DFT results

We ran PBEsol+U on Ti4In2CO (P-3m1) (-0.5% biaxial strain in the (0001) plane) and found that its average DOS within approximately ±0.2 eV of the Fermi level is 0.506 states/eV per atom.

When Sc2InAlO6 (R3) (ordered R3 structure with 54% unlike-atom pairs) is calculated with DFT-PBEsol (remark: doubtful: it includes the strain energy of another functional's geometry), the total energy minus that of the R3 configuration in which 46% of pairs are unlike is 10.39 meV atom⁻¹.

When CaCO3 (Ama2) (+2% biaxial strain in the (001) plane) is calculated with PET-OMat-S (machine-learned potential), the volume is 13.1 Å^3/atom. Experimentally, unstrained CaCO3 (Ama2) has a volume of 12.22 Å³/atom (diffraction).

We ran DFT-PBE on AgScSe2 (I4_1/amd) ([110] axis strained uniaxially by +2%) and found that its length of lattice vector a is 5.510 Å, its c is 11.97 Å, its crystal density is 5.680 g/cm^3, its mean nearest-neighbour distance is 2.717 Å, its shortest center-to-vertex distance in the Sc coordination polyhedron is 2.699 Å and its largest Sc–ligand distance in the first coordination shell is 2.771 Å. As measured, unstrained AgScSe2 (orthorhombic, AgErSe2 type, P212121) has a density of 5.33 g/cm³ (X-ray density).

We ran DFT (LDA) on ordered NiGe0.25Si0.75 (Pm) ([001] axis strained uniaxially by +0.75%) and found that its length of lattice vector a is 5.086 Å, its unit-cell parameter b is 3.353 Å, its c is 5.563 Å, its crystal density is 6.855 g/cm^3, its mean nearest-neighbour distance is 2.256 Å and its shortest center-to-vertex distance in the Ni coordination polyhedron is 2.235 Å.

When pyrargyrite silver orthothioantimonite (under 1.5 GPa) is calculated with DFT-PBE, the length of lattice vector a is 10.81 Å, the c is 9.295 Å, the crystal density is 5.735 g/cm^3, the mean nearest-neighbour distance is 2.439 Å, the shortest center-to-vertex distance in the S coordination polyhedron is 2.429 Å and the largest S–ligand distance in the first coordination shell is 2.501 Å. When Ag3SbS3 (R3c) at ambient pressure is measured, the density is 5.85 g/cm³. When Ag3SbS3 (pyrargyrite, R3c) at ambient pressure is measured, a = 11.03, c = 8.72 Å.

When Ti2MoIrSi4 (Pm) is calculated with PET-MAD-S 1.6 (machine-learned potential), the enthalpy of formation is -0.54 eV per atom.

When NbWTi2O8 (P2/m) (-2% biaxial strain in the (010) plane) is calculated with PET-OMAD-S (machine-learned potential), the volume is 10.6 Å^3/atom.

We ran DFT (LDA) on CuGeAlAs2 (Pmmm) (remark: doubtful) and found that its DOS at EF is 0.423 states/eV per atom.

When TaVN2 (Cm) is calculated with MACE-MPA-0 (machine-learned potential) (remark: doubtful: it relaxed to a cell whose proportions differ from the given one's by over 8%), the incompressibility is 134 GPa.

We ran DFT-PBEsol on matlockite-type SrFBr (remark: doubtful) and found that its directional harmonic mean hole mass ⟨1/mh*⟩⁻¹ is 1.099 m₀.

When RbLiTa2O6 (R32) is calculated with DFT-PBEsol, the length of lattice vector a is 5.576 Å, the c is 13.82 Å, the crystal density is 7.364 g/cm^3, the mean nearest-neighbour distance is 2.109 Å, the shortest center-to-vertex distance in the Rb coordination polyhedron is 2.692 Å and the largest Rb–ligand distance in the first coordination shell is 2.884 Å.

When Mo2CoNiP2 (P-62m) (biaxially strained by -0.5% in the (0001) plane) is calculated with DFT-PBE, the strain perpendicular to the (0001) plane is 0.458 %.

When ordered TaSi0.75Ge0.25 (Pmmm) (under 10 GPa) is calculated with MACE-MPA-0 (machine-learned potential), the volume is 15.2 Å^3/atom.

When La4SbBi3 (Pm-3m) is calculated with AM05, the volume is 35.0 Å^3/atom.

We ran MACE-MPA-0 (machine-learned potential) on NaLiFe2O4 (P2/m) (remark: without LO-TO splitting) and found that its ω_max(Γ) is 532 cm^-1.

When Sn2SiGeS8 (Pmmm) is calculated with DFT-PBEsol, the crystal density is 3.926 g/cm^3, the mean nearest-neighbour distance is 2.396 Å, the length of lattice vector a is 3.592 Å, the unit-cell parameter b is 8.271 Å, the c is 8.465 Å and the avg. 1NN shell distance (S site) is 2.461 Å.

We ran PBE+U on Ba2GdInTe5 (Cmc2_1) and found that its length of lattice vector a is 4.599 Å, its unit-cell parameter b is 20.60 Å and its c is 14.27 Å. Experimentally, it has a = 4.501 Å (153 K, X-ray diffraction, on the paper's own axes).

When TiWO5 (I4mm) is calculated with revPBE, the volume is 18.0 Å^3/atom.

When ordered W0.5Mo0.5S2 (P-6m2) (biaxially strained by -1.5% in the (0001) plane) is calculated with GLLB-SC, the calculated bandgap is 1.30 eV. Experimentally, unstrained W0.5Mo0.5S2 (alloy, P63/mmc) has a band gap of 1.4 eV (photoluminescence at ambient conditions).

We ran PBE+U on NaLiMnO3 (Fdd2) and found that its calculated E_CBM − E_VBM over the mesh k-points only (may exceed the true Eg, taken as 0 if below 0.1 eV) is 1.60 eV.

We ran PET-OMat-S (machine-learned potential) on TaNbC (P2/m) ((001) in-plane biaxial strain of +1%, no out-of-plane cell relaxation) and found that its strain energy per atom is 4.612 meV atom⁻¹ and its average in-plane normal stress (+ tensile, − compressive) is 5.128 GPa.

When Ti2N2O (Cmc2_1) is calculated with DFT-PBEsol, the length of lattice vector a is 10.03 Å, the unit-cell parameter b is 5.981 Å, the c is 5.427 Å, the crystal density is 2.853 g/cm^3, the mean nearest-neighbour distance is 1.843 Å and the shortest center-to-vertex distance in the Ti coordination polyhedron is 1.811 Å.

When BST 50/50 (Cm) (biaxially strained by +2% in the (001) plane) is calculated with MACE-MPA-0+D3(BJ) (machine-learned potential), the strain energy per atom is 5.025 meV atom⁻¹ and the average in-plane normal stress (+ tensile, − compressive) is 3.199 GPa.

We ran GW (G0W0@LDA) on cubic perovskite cesium tribromogermanate and found that its calculated direct gap Eg,dir is 1.342 eV.

When titanium orthosilicate (F-43m) is calculated with PBE0, the calculated direct gap Eg,dir is 6.777 eV.

We ran DFT-PBEsol on IrMn (P4/mmm) (biaxially strained by -1.2% in the (001) plane) and found that its magnetic moment is 0.00 μB/atom.

When WSeTe (P63mc) (-0.75% biaxial strain in the (0001) plane) is calculated with DFT (LDA), the volume is 21.6 Å^3/atom.

We ran SevenNet-0 (machine-learned potential) on TiZrCN (P4/mmm) ([100] axis strained uniaxially by -1.5%) (remark: without LO-TO splitting) and found that its ω_max(Γ) is 522 cm^-1.

When Hf2Si6C7Ge (P3m1) is calculated with DFT-PBEsol, the volume is 12.6 Å^3/atom.

When ScGa2AlN4 (P3m1) is calculated with DFT-PBE, the calculated bandgap is 2.35 eV.

When Sc3GaO6 (R-3) is calculated with DFT-PBE, the enthalpy of formation is -3.08 eV per atom.